When cubic ScGd [#221] is calculated with SevenNet-0 (machine-learned potential) (remark: not the ground state; without LO-TO splitting), the highest zone-center phonon frequency is 128 cm-1.

We ran DFT-LDA on tetragonal Na3PS4 [#114] (pressure: 6 GPa) (remark: without LO-TO splitting) and found that its highest zone-center phonon frequency is 568 cm-1. In the lab, Na3PS4 (P-421c) at ambient pressure shows a highest zone-centre phonon of 570 cm⁻¹ (powder, 100 K, Raman).

We ran GGA-PBE on BaHfC2 [R3m] and found that its calculated band gap is 0.00 eV.

We ran GGA-PBEsol on MgTaHg6 [P-6m2] and found that its density of states within about 0.2 eV of the Fermi level is 0.470 states/eV per atom.

When Ag3PS4 [Pmn21] is calculated with GGA-PBEsol, the hole mass (harmonic mean over directions) is 0.772 m_e.

When cubic perovskite CsPbCl3 is calculated with PBE+D3(BJ), the Poisson's ratio (Hill average) is 0.309, the longitudinal speed of sound in a polycrystal is 3.081 km/s, the transverse speed of sound in a polycrystal is 1.618 km/s and the elastic Debye temperature is 161.6 K. Measurements on it find a Poisson's ratio of 0.373 (cubic perovskite, 323 K, Hill average of single-crystal constants, pulse ultrasonic elastic constants), a longitudinal speed of sound of 2.594 km/s (cubic perovskite, single crystal, 323 K, isotropic Hill average from single-crystal elastic constants, ultrasonic pulse), a transverse speed of sound of 1.166 km/s (cubic perovskite, 323 K, isotropic Hill average from single-crystal constants, pulse ultrasonic elastic constants) and a Debye temperature of 119 K (cubic perovskite, 323 K, from elastic constants, from Hill average velocities, pulse ultrasonic elastic constants).

When an isolated sheet of MnOBr is calculated with GGA-PBEsol, the net magnetic moment is 1.33 μB/atom.

When β-Ga2O3 ((001) biaxial strain, ε = +4.5%) is calculated with PBE0@PBE, the calculated smallest direct gap is 3.922 eV. When unstrained Ga2O3 (β, C2/m) is measured, the smallest direct gap is 4.9 eV (ARPES).